(0 0 1) NbTi$_2$N$_3$ surface (#71), 18.2 Å film / GGA-PBEsol / ⟨d$_{NN}$⟩ 2.086 Å / separation of the film's two opposite outermost atomic planes 16.67 Å / shortest nearest-neighbor distance 1.987 Å
Cd$_2$Zn$_3$S$_4$Se (#8) / PET-MAD-S 1.6 (machine-learned potential) / incompressibility 66 GPa
TaK$_3$O$_8$ (#121) / GGA-PBEsol / a-axis lattice constant 6.796 Å / c lattice constant 7.787 Å / density 3.936 g/cm^3 / ⟨d$_{NN}$⟩ 1.840 Å / mean bond length at the K site for 4-fold coordination 2.695 Å [measured: a = 6.8 Å (powder X-ray diffraction)]
SnSi$_2$Ge$_3$ (#119) / GLLB-SC (remark: doubtful) / electron effective mass 0.22 m_e
ordered Sn$_{0.75}$Si$_{0.25}$C (#156) / SCAN (remark: doubtful: it includes the strain energy of another functional's geometry) / ΔE$_f$ 0.84 eV/atom
Al$_6$C$_3$N$_2$ (#166), neutral N vacancy, 33-atom cell / DFT-LDA / theoretical E$_{gap}$ (HOMO-LUMO) 0.000 eV
(0 0 1) Ge surface, 5.7 Å film, hydrogen-capped / revPBE+D3(BJ) (remark: doubtful: it includes the strain energy of another functional's geometry) / γ (relative to bulk and molecular H$_2$) 0.958 J m-2
Mg8S6SeTe (Cm) / SevenNet-l3i5+D3(BJ) (machine-learned potential) / isotropic shear modulus μ (Hill approximation) 16.06 GPa / VRH Young's modulus 43.88 GPa / largest normal-mode wavenumber at the simulation cell's Brillouin-zone center 389.7 cm^-1 / ν$_{VRH}$ 0.366 / longitudinal sound speed in the polycrystalline material 5.427 km s⁻¹ / aggregate shear-wave velocity V$_S$ 2.493 km s⁻¹